Within DFT (r2SCAN), orthorhombic Gd3 In3 Si1 (Imm2) is found to have a spin polarization near E$_{F}$ of 7.89 % and a largest local spin magnetic moment μ$_{spin}$ of 7.012 Bohr magnetons.

Within DFT (r2SCAN), monoclinic Ag3 P11 (Cm) (at 3 GPa) is found to have a cell volume per atom of 19.5 Å3/atom. Experimentally, Ag3 P11 (Cm) at ambient pressure has a volume of 20.31 Å³/atom (diffraction).